{"compound": "monoclinic V2Te2O9", "space_group": "P21/c", "experiment": "volume = 13.28 Å³/atom (diffraction)", "method": "r2SCAN", "average volume per atom [Å³ per atom]": 13.4}
{"compound": "orthorhombic La2U2Se7", "space_group": "Imm2", "method": "r²SCAN+rVV10", "average volume per atom [Å³ per atom]": 26.0}